compound, space group, case, theory, remark, result, experimental value
Bi2Se2Te, #71, -, PET-OMAD-S (machine-learned potential), -, V/N 34 Å³ per atom, Bi2Se2Te (R-3m): volume = 29.43 Å³/atom (diffraction)
Ba3PbTa2O9, P-3m1, -, PBEsol, without LO-TO splitting, highest-frequency Γ mode without LO–TO splitting 807 cm-1, -
RbIn2TlSe4, P-6m2, +1% biaxial strain in the (10-10) plane, SevenNet-0 (machine-learned potential), -, V/N 29 Å³ per atom, -
V6Mo, #148, +3% biaxial strain in the (0001) plane, r²SCAN, -, strain along the (0001) plane normal -4.299 %, -